DFT results

## CrB-type HfAl
PET-OMat-S (machine-learned potential) results
volume per atom: 19.0 Å^3/atom

## Ta3Nb2N5 (space group Amm2), +1% biaxial strain in the (001) plane
PET-OMAD-S (machine-learned potential) results
volume per atom: 10.8 Å^3/atom

## monoclinic Ga2Al2GeO8 (space group C2/m)
GGA-PBEsol results
volume per atom: 10.3 Å^3/atom

## Sn5C4Ge (space group R3m)
LDA results
volume per atom: 17.4 Å^3/atom

## tetragonal SnGe2S3 (space group I4/mmm)
GGA-PBE results
volume per atom: 21.8 Å^3/atom

## hexagonal WMo3C4 (space group P63/mmc), biaxial ε∥ = -1.2%, (0001) plane
GGA-PBEsol results
volume per atom: 10.1 Å^3/atom

## orthorhombic HfPtSi2 (space group Pmc21)
PET-OMat-S (machine-learned potential) results
volume per atom: 16.6 Å^3/atom

## hexagonal TiVN2 (space group P-6m2), pressure: 4 GPa
PET-OMat-S (machine-learned potential) results
volume per atom: 8.9 Å^3/atom

## rhombohedral Zn5STe4 (space group R3m)
LDA results
volume per atom: 25.4 Å^3/atom

## rhombohedral Hg4ZnSe5 (space group R3m), ε_[0001] = +2%, uniaxial
MACE-MPA-0 (machine-learned potential) results
volume per atom: 29.7 Å^3/atom

## monoclinic Ti2SiGe (space group C2/m)
MACE-MPA-0 (machine-learned potential) results
volume per atom: 15.3 Å^3/atom

## CdO (space group F-43m), -0.75% biaxial strain in the (001) plane
LAK results
volume per atom: 17.1 Å^3/atom
lab value: unstrained CdO (Fm-3m): volume 12.95 Å³/atom (diffraction)

## monoclinic PtSTe (space group P21/m)
PBE+D3(BJ) results
volume per atom: 20.9 Å^3/atom

## trigonal Ca3Ag3As2P (space group P3)
GGA-PBEsol results
volume per atom: 20.1 Å^3/atom

## orthorhombic In2Ga2N3As (space group Pmm2)
LDA results
volume per atom: 15.6 Å^3/atom

## bcc nickel
PET-MAD-S 1.6 (machine-learned potential) results
volume per atom: 10.4 Å^3/atom
lab value: Ni (Fm-3m): volume 10.94 Å³/atom (diffraction)

## Ti (space group P6/mmm)
MS2 results
volume per atom: 16.9 Å^3/atom
lab value: Ti (P63/mmc): volume 17.66 Å³/atom (diffraction)

## scheelite-type strontium tungstate, ε_[001] = +3.6%, uniaxial
GGA-PBEsol results
volume per atom: 14.8 Å^3/atom

## FeCo2Ni (space group Cmmm), -1.5% biaxial strain in the (001) plane
EAM (force field) results
volume per atom: 11.0 Å^3/atom

## orthorhombic Sn2S3Se (space group Ima2)
SevenNet-0 (machine-learned potential) results
volume per atom: 25.4 Å^3/atom

## monoclinic HfTiS4 (space group P21/m)
GGA-PBEsol results
volume per atom: 18.2 Å^3/atom

## tetragonal Sr2IrSnO6 (space group P4/mmm)
SevenNet-0 (machine-learned potential) results
volume per atom: 13.4 Å^3/atom

## cubic Sr2ZrPbO6 (space group Fm-3m)
r²SCAN results
volume per atom: 14.7 Å^3/atom

## monoclinic HfWO5 (space group Pc)
GGA-PBE results
volume per atom: 14.2 Å^3/atom

## monoclinic HfNb3Si3Ge (space group Pm), ε_[010] = -0.5%, uniaxial
GGA-PBEsol results
volume per atom: 15.9 Å^3/atom

## B2 NiAl (space group Pm-3m)
LDA results
volume per atom: 11.4 Å^3/atom
lab value: volume 11.96 Å³/atom (diffraction)

## gamma′-Fe3NiN, pressure: 1.5 GPa
MACE-MPA-0 (machine-learned potential) results
volume per atom: 10.5 Å^3/atom

## brookite titanium dioxide (space group Pbca)
r²SCAN results
volume per atom: 10.8 Å^3/atom
lab value: volume 10.72 Å³/atom (diffraction)

## CuPt-ordered GaAlAs2 (space group R3m)
PET-OMat-S+D3(BJ) (machine-learned potential) results
volume per atom: 22.9 Å^3/atom

## CuBiTe2 (space group R-3m), at 1.5 GPa
PET-OMAD-S (machine-learned potential) results
volume per atom: 25.0 Å^3/atom

## monoclinic Ge2SiN4 (space group Cc), biaxial ε∥ = +1.2%, (001) plane
GGA-PBEsol results
volume per atom: 10.9 Å^3/atom

## monoclinic PtCo3Ge2Si2 (space group Pm), ε_[001] = +2%, uniaxial
GGA-PBEsol results
volume per atom: 13.0 Å^3/atom